According to optB88-vdW, monoclinic TiCl4 [P2/c] has a volume of 24 Å³/atom. Experimentally, TiCl4 (P21/c) has a volume of 29.62 Å³/atom (150 K, diffraction).
According to DFT (PBE), trigonal ordered Si0.5Ge0.25Sn0.25 [P3m1] has a volume of 25 Å³/atom.
At the DFT (PBEsol) level, tetragonal TiS2 [I-42d] shows a volume of 24 Å³/atom. Experiment gives TiS2 (C2/m) a volume of 39.12 Å³/atom (diffraction).
According to MACE-MPA-0+D3(BJ) (machine-learned potential), monoclinic GeSi2N4 [Pm] has a volume of 11 Å³/atom.
According to SCAN, monoclinic ordered Al0.75Ga0.25P [Pm] has a volume of 20 Å³/atom.
According to rev-vdW-DF2, NbHfSe2Te2 [P2/m] has a volume of 26 Å³/atom.
At the DFT (PBEsol) level, trigonal PdPtSbBi [P3m1] shows a volume of 21 Å³/atom.
At the r2SCAN meta-GGA level, cubic SrF2 [Fm-3m] shows a volume of 16 Å³/atom. As measured, it has a volume of 16.26 Å³/atom (diffraction).
According to DFT (PBE), wurtzite InSb [P63mc] has a volume of 37 Å³/atom. Experimentally, InSb (F-43m) has a volume of 34.12 Å³/atom (diffraction).
At the PET-OMat-S (machine-learned potential) level, tetragonal PdNiSi2 [P4mm] shows a volume of 13 Å³/atom.
According to DFT (PBEsol), monoclinic ZrSi2N4 [P2_1/m] has a volume of 12 Å³/atom.
At the rev-vdW-DF2 level, tetragonal ordered PbTe0.5Se0.5 [P4/mmm] shows a volume of 32 Å³/atom.
According to PET-OMat-S (machine-learned potential), TiNiSi2 [Pmn21] has a volume of 13 Å³/atom.
At the PBE+D3(BJ) level, GeAsSe [Pnna] shows a volume of 25 Å³/atom. Experiment gives it a volume of 24.94 Å³/atom (diffraction).
According to PET-MAD-S 1.6 (machine-learned potential), tetragonal RhCuAl4 [I422] has a volume of 15 Å³/atom.
According to r2SCAN meta-GGA, monoclinic MoWPt4NiSi5 [Pm] has a volume of 15 Å³/atom.